1. WTiSeTe3 in #156: rev-vdW-DF2 formation energy -0.44 eV/atom
2. rutile HfO2 in P42/mnm: PBE (remark: doubtful: it includes the strain energy of another functional's geometry) formation energy -3.54 eV/atom [expt.: HfO2 (phase not stated): formation enthalpy -271.5 kcal/mol, or -3.924 eV/atom (298 K)]
3. MoReS2Se2 in #156: PBE+D3(BJ) formation energy -0.55 eV/atom
4. InAl3O6 in #8: LDA (remark: doubtful: it includes the strain energy of another functional's geometry) formation energy -2.96 eV/atom
5. Ta3SnO6 in P63/mcm: PBE formation energy -2.18 eV/atom
6. Si2GeSb4 in #11: PBE formation energy 0.33 eV/atom
7. HgZnTe2 in P3m1, P3m1 order with 33% unlike pairs: PET-MAD-S 1.6+D3(BJ) (machine-learned potential) formation energy -0.36 eV/atom
8. In2GaAlAs4 in #25: PBE formation energy -0.31 eV/atom
9. LiCu3O2 in R-3m: r2SCAN+D4 (remark: doubtful: it includes the strain energy of another functional's geometry) formation energy -0.84 eV/atom
10. CuBi2LaSe5 in P3m1: PBE (remark: doubtful: it includes the strain energy of another functional's geometry) formation energy -0.70 eV/atom
11. Pb2MgS2Se in #156: LAK (remark: doubtful: it includes the strain energy of another functional's geometry) formation energy -0.94 eV/atom
12. delta-WN in #187: r2SCAN formation energy -0.16 eV/atom [expt.: formation enthalpy -24.5 kJ/mol, or -0.127 eV/atom (δ, WC-type, 298 K)]
13. Sn3SeTe2 in #12: PET-MAD-S 1.6 (machine-learned potential) formation energy -0.32 eV/atom
14. Ba7CaZr8O24 in #221: PBE formation energy -3.27 eV/atom
15. BeZn3Hg3S7 in R3m: PET-OMat-S (machine-learned potential) formation energy -0.48 eV/atom
16. MgAg6P4 in P-6m2: PBEsol formation energy 0.12 eV/atom
17. Li6VCr2F18 in #164: PBE+U formation energy -3.00 eV/atom
18. Li2ClI in #38: rev-vdW-DF2 formation energy -1.63 eV/atom
19. Mg4PBr5 in #189: PET-OMAD-S (machine-learned potential) formation energy -1.26 eV/atom
20. Zr5Sn3 in #193: BLYP formation energy -0.38 eV/atom [expt.: formation enthalpy -570 kJ/mol]
21. AlB3N4 in #187: PBEsol (remark: doubtful: it includes the strain energy of another functional's geometry) formation energy -0.64 eV/atom
22. CdSnO3 in #155: PBE (remark: doubtful: it includes the strain energy of another functional's geometry) formation energy -1.33 eV/atom
23. PtFe in Pm-3m: MACE-MPA-0 (machine-learned potential) (remark: not the ground state) formation energy -0.07 eV/atom [expt.: PtFe (P4/mmm): formation enthalpy -46 kJ/mol, or -0.2384 eV/atom (high-temperature direct synthesis calorimetry)]
24. ZrTi3O8 in #6: SevenNet-0 (machine-learned potential) formation energy -3.11 eV/atom